Q: What does r2SCAN+rVV10 give for tin tungstate (SnWO₄) (Pnma)?
A: The volume is 17.3 Å³ per atom.
As measured, SnWO4 (Pnna) has a volume of 13.65 Å³/atom (diffraction).